How well do first-principles methods describe Ba3ZnNb2O9 (P-3m1)?

Density. Calculations give 6.5 g/cm³ with DFT-r2SCAN, 6.54 g/cm³ with PBE0 and 6.54 g/cm³ with r2SCANh. Experiment gives 6.511 g/cm³ (1:2 ordered hexagonal perovskite, theoretical density from lattice parameters).

Highest zone-center phonon (calculated without LO-TO splitting). Calculations give 801 cm⁻¹ with r2SCANh and 785 cm⁻¹ with DFT-r2SCAN. In the lab it is 783.7 cm⁻¹ (powder, 295 K, Raman).